First-principles data

DFT-r2SCAN gives Ga2AlBP4 (Pm) a theoretical smallest direct gap of 1.030 eV.
HSE06@PBE predicts that cristobalite-type GeO2 (P41212) (under biaxial strain of +0.8% in the (110) plane) has a theoretical smallest direct gap of 5.301 eV. As measured, unstrained GeO2 (rutile, P42/mnm) has an optical gap of 5.35 eV (direct-allowed transition).
HSE06@PBE gives ordered InGa0.5Al0.5O3 (P-6m2) (under uniaxial strain of +2.25% in the [0001] direction) a theoretical smallest direct gap of 3.664 eV.
DFT-HSE06 predicts that a free-standing 2D crystal of MoS2 (uniaxial strain of +0.5% in the sheet plane, transverse to the shortest primitive vector) has a theoretical smallest direct gap of 2.127 eV.
HSEsol gives rhombohedral BaTiO3 a theoretical smallest direct gap of 4.102 eV. Measurements on BaTiO3 (tetragonal, P4mm) find a smallest direct gap of 3.13 eV (single crystal, 298 K, from k^2 extrapolation, optical absorption edge).
GW (G0W0 from LDA) gives ZrO2 (P42/nmc) (+2.25% shear strain between [110] and [001]) a theoretical smallest direct gap of 5.895 eV. In the lab, ZrO2 (tetragonal, P42/nmc) shows a smallest direct gap of 5.87 eV (film, nanostructure, 5 nm layers in Al2O3 nanolaminate, Al2O3 absorption subtracted, optical transmission and reflection).
DFT-PBE gives ordered Sn0.125Si0.875C (P3m1) a theoretical smallest direct gap of 2.392 eV.
HSE06@PBE predicts that stishovite (SiO2) has a theoretical smallest direct gap of 6.946 eV. Experimentally, it has an optical gap of 8.75 eV (single crystal, 290 K, optical absorption threshold).
DFT-HSE06 predicts that ordered Hf0.2Zr0.8O2 (I4/m) (under biaxial strain of +1.5% in the (100) plane, other dimensions fixed) has a theoretical smallest direct gap of 5.076 eV.
B3LYP gives CaTiMoO6 (P312) (under uniaxial strain of +2% in the [0001] direction) a theoretical smallest direct gap of 4.500 eV.
DFT-PBEsol gives Na2WO4 (Fd-3m) a theoretical smallest direct gap of 4.957 eV.
PBE+D3(BJ) predicts that LaLuO3 (P3m1) (under biaxial strain of +1% in the (0001) plane) has a theoretical smallest direct gap of 3.845 eV. In the lab, LaLuO3 (Pnma) shows an optical gap of 5.6 eV (at an unstated temperature, on a single crystal).